First-principles data

According to DFT (PBEsol), rubidium lithium magnesium sulfide (RbLiMgS2) (I-4m2) has a static dielectric constant κ of 9.4. According to r2SCAN meta-GGA, Al2InGaNSb3 (Amm2) (remark: doubtful: the gap is so narrow that the bands may be inverted) has a hole effective mass (harmonic mean over directions) of 0.459 m₀. According to DFT (PBEsol), Ga3PSb2 (Imm2) (on the lattice of In3PSb2) has a calculated VBM–CBM gap of 0.00 eV. At the HISS level, PdIn2 (Fm-3m) shows a minimum optical phonon frequency ω_min at the Γ point (imaginary modes negative) of 128.8 1/cm. According to HSE06 hybrid DFT, Zn2PBr (I-42d) (uniaxial strain ε = -0.5% along [001]) has a calculated VBM–CBM gap of 2.84 eV. According to optB88-vdW, Bi2S2BrI (Pmm2) (remark: doubtful: it relaxed to a cell whose proportions differ from the given one's by over 8%) has a calculated smallest direct gap of 1.053 eV. Experiment gives unstrained AgIn2 (I4/mcm) a volume of 22.17 Å³/atom (diffraction). According to PET-MAD-S 1.6 (machine-learned potential), phi-AgIn2 (I4/mcm) (-2% biaxial strain in the (001) plane) has an atomic volume of 22.1 Å³/atom. At the DFT (PBEsol) level, NaLaLiInCl6 (R3) shows a formation energy from the elements of -1.83 eV atom⁻¹. As measured, Cu3N (Pm-3m) has a smallest direct gap of 1.9 eV (direct Tauc gap, N-rich film sputtered in N2+Ar at 5.0 Pa, surface oxidised, transmission). According to DFT (PBEsol), anti-ReO3 Cu3N (remark: doubtful: the gap is so narrow that the bands may be crossed or inverted) has a calculated smallest direct gap of 0.594 eV. According to r2SCAN meta-GGA, the Ta-W-Mo compound TaW3Mo4 (Pmmm) (+1.5% biaxial strain parallel to (100)) has a DOS within ~0.2 eV of EF of 0.506 states/eV per atom and a mean biaxial stress (tension positive) of 7.871 GPa. According to DFT (PBEsol), the Ti-Co-Ir-Al compound TiCoIrAl (Pmmm) has a crystal density of 10.27 g cm⁻³, a nearest-neighbor distance averaged over all atoms of 2.566 Å, an a-axis length of 2.981 Å, a lattice parameter b of 4.177 Å, a unit-cell parameter c of 4.233 Å and an average Ir-site bond length (14 nearest neighbors) of 2.748 Å. According to SevenNet-l3i5+D3(BJ) (machine-learned potential), rubidium calcium cadmium fluoride (Rb2CaCdF6) (Fm-3m) has an atomic volume of 17.9 Å³/atom. According to MACE-MPA-0 (machine-learned potential), CaSiO2S (P4mm) has a formation energy from the elements of -2.27 eV atom⁻¹. At the HSE06 hybrid DFT level, Pb2Sn2SeTe3 (R3m) (+1% biaxial strain in the (0001) plane, other dimensions held) shows a calculated smallest direct gap of 0.741 eV, an E_strained − E_unstrained of 1.863 meV per atom and a mean biaxial stress (tension positive) of 0.916 GPa. At the mBJ level, TiSiC2 (P-4m2) (uniaxial strain ε = +1% along [001]) shows a calculated VBM–CBM gap of 0.93 eV. At the DFT-LDA level, the Ti-V compound TiV5 (C2/m) shows a DOS within ~0.2 eV of EF of 1.766 states/eV per atom.